Q: What does r2SCAN give for Ag2MgSe4Sn (P-42m)?
A: The K0 is 49 GPa.

Q: What does r2SCAN give for Cu2TlY2 (Cmmm)?
A: The D_calc is 7.84 g/cm3 and the electronic density of states at the Fermi level N(EF) is 0.74 per eV per atom.

Task: estimate the r²SCAN+U result for Ca2CuO8P2 (C2/m).
Answer: magnetic moment per atom 0.00 μB per atom

Q: What does HSE06 give for C3N6Sm2 (C2/m) (remark: 4f levels left out)?
A: The theoretical smallest direct gap is 3.73 eV.

Q: What does r2SCAN give for AgCaSn (Pnma)?
A: The K0 is 56 GPa.

Task: estimate the r2SCAN result for PaZr (P4/mmm).
Answer: magnetic moment per atom 0.00 μB per atom

Q: What does r2SCAN give for Fe3Ge2In (P6/mmm)?
A: The formation energy from the elements is 0.01 eV per atom.

Task: estimate the r²SCANh result for RaTi2O5 (Pnma).
Answer: theoretical energy band gap 4.22 eV

Q: What does at 0 K, r²SCAN give for KLiO4Zn3 (Cm)?
A: The largest linear electro-optic coefficient at constant strain is 4.56 pm/V, the clamped (n³r/ε)_max with ε along the field is 2.54 pm/V and the maximum clamped electro-optic figure of merit n³r is 30.4 pm/V.

Task: estimate the r2SCAN result for the (100) surface plane of CoLa3Zn (C2/m) (spin polarization neglected).
Answer: surface energy σ 0.69 J m-2

Task: estimate the r2SCAN result for F5GaOTi (P1).
Answer: D_calc 3.78 g/cm3, formation energy ΔEcp relative to the most competing phases 14 meV/atom and cohesive energy (E_coh) 5.06 eV per atom

Task: estimate the r²SCAN+rVV10 result for HgZn2SeS2 (Cmc21).
Answer: mean atomic volume 22.2 Å³ per atom

Q: What does HSE06 give for Tl4PbSe3 (I4/mcm)?
A: The theoretical smallest direct gap is 0.07 eV.
Experiment gives Tl4PbSe3 (tetragonal, P4/ncc) a band gap of 0.34 eV (single crystal, ellipsometry / UV-vis diffuse reflectance).

Task: estimate the r2SCAN result for Th2S3-type O3Ti2.
Answer: shear modulus 162 GPa and E-modulus 403 GPa
As measured, O3Ti2 (R-3c) has a shear modulus of 94.5 GPa.

Task: estimate the G0W0 with spin-orbit coupling result for wurtzite AlAs (P63mc).
Answer: theoretical energy band gap 2.68 eV
In experiments on AlAs (F-43m), the band gap is 2.16 eV (approximate).

Task: estimate the r2SCAN result for CSiThW2 (Cmcm).
Answer: formation energy from the elements -0.43 eV per atom

Q: What does strained cells' levels (r²SCAN, without spin-orbit coupling) give for Be2Te3Zn (Cc)?
A: The DP constant for holes is 2.2 eV.

Task: estimate the r2SCAN result for Pt5Rh2 (C2/m).
Answer: shear modulus 93 GPa and E-modulus 247 GPa

Task: estimate the r2SCAN result for the (210) surface of Ta2Ge (Pnma).
Answer: E_vac − EF 4.46 eV

Q: What does Meep, on r²SCAN+rVV10 with the gap of HSE06 give for BiOS (I4/mmm)?
A: The 365 nm extinction ratio as a wire-grid polarizer is 7.6 dB and the wire-grid transmission for the passed polarisation at 365 nm is 83 %.

Task: estimate the r²SCAN+rVV10 result for AsCdSb (R3m).
Answer: D_calc 6.95 g/cm3, formation energy ΔEcp relative to the most competing phases 198 meV/atom, cohesive energy (E_coh) 2.29 eV per atom and electronic density of states at the Fermi level N(EF) 0.399 per eV per atom

Task: estimate the r²SCAN+rVV10 result for Nb2Ru6B (Fm-3m).
Answer: transport spin polarization (negative if minority spins dominate) 0.00 %, r.m.s. velocity on the Fermi surface 4.38 10⁵ m/s, smallest principal value of the plasma frequency tensor 4.93 eV, ρ × λ 10.1 10⁻¹⁶ Ω m², ρλ figure of merit along the optimum axis 10.1 10⁻¹⁶ Ω m² and ρλ figure of merit along the least favorable axis 10.1 10⁻¹⁶ Ω m²

Q: What does Boltzmann equation in PET-OMat, on a structure that the potential relaxed and DFT didn't give for Cr3O8P2 (P21/c) (temperature: 300) (remark: without scattering by spins)?
A: The lattice thermal conductivity along the b axis at 300 K from the Boltzmann transport equation with a machine-learning potential is 4.17 W/(m K) and the MLIP-based BTE lattice thermal conductivity along c at 300 K is 5.52 W/(m K).

Q: What does r2SCAN give for Ge2Y3 (P4/mbm)?
A: The hyperbolic bandwidth is 0.00 eV, the C* is 3, the lightness in CIE L*a*b* colour space is 74, the CIELAB red–green component is 2, the b* component in CIE L*a*b* color space is 2 and the minimum principal-axis plasma energy ħω_p,min is 1.71 eV.